DFT results

According to PBE+U, B2Eu2Mo (space group #62) has a V/N of 22.4 Å3/atom.
At the PET-OMat-S (machine-learned potential) level, CuSe (cupric selenide) (space group #216) shows a G_VRH of 8.84 GPa, an isotropic Young's modulus in the Voigt–Reuss–Hill (VRH) scheme of 25.46 GPa, an elastic stiffness constant C11 of 76.92 GPa, an elastic stiffness constant C12 of 68.32 GPa, an elastic stiffness constant C44 of 14.25 GPa and a VRH Poisson's ratio of 0.440.
According to MACE-MPA-0+D3(BJ) (machine-learned potential), CdSnO3 (cadmium metastannate) (space group #12) has a lowest ω_opt(Γ) (< 0 if imaginary) of -98.87 cm^-1.
According to LDA, Co4NiSi10 (space group #166) (+3% shear strain between [1-100] and [0001]) has a mean density of states in a window of roughly ±0.4 eV centred on E_F of 0.300 states/eV per atom.
According to r²SCAN, IMnSbSe2 (space group #12) (spins ferromagnetic) has a magnetization M of 1.00 μB/atom.
At the r²SCAN level, hcp Al (space group P63/mmc) (+0.5% biaxial strain in the (0001) plane) shows a mean density of states in a window of roughly ±0.2 eV centred on E_F of 0.385 states/eV per atom and an average band velocity magnitude at E_F of 15.28 10⁵ m/s.
According to HSE06@PBE, ordered W0.25Mo0.75STe (space group #6) (-3% biaxial strain in the (001) plane) has a computed min. direct gap of 1.318 eV.
According to rigid-ion Morse (force field), cubic SrTiO3 (space group Pm-3m) (-0.5% uniaxial strain along [001]) (remark: without LO-TO splitting) has a maximum zone-center phonon frequency (no LO-TO splitting) of 696 cm^-1. In experiments on unstrained SrTiO3 (cubic perovskite, Pm-3m), the highest zone-centre phonon is 546 cm⁻¹ (earlier experimental reports).
According to LDA, Ga4TeSe2S (space group P3m1) has a ΔH_f of -0.50 eV/atom.
According to LDA, Nb3O8V (space group #21) has a mean density of states in a window of roughly ±0.4 eV centred on E_F of 0.332 states/eV per atom and a largest local magnetic moment (spin contribution) of 0.045 Bohr magnetons.
According to MACE-MPA-0+D3(BJ) (machine-learned potential), Ga2InO6Sc (space group #146) has a V/N of 11.0 Å3/atom.
According to GGA-PBE, LaNi2As2 (space group P4/nmm) has a V/N of 17.2 Å3/atom.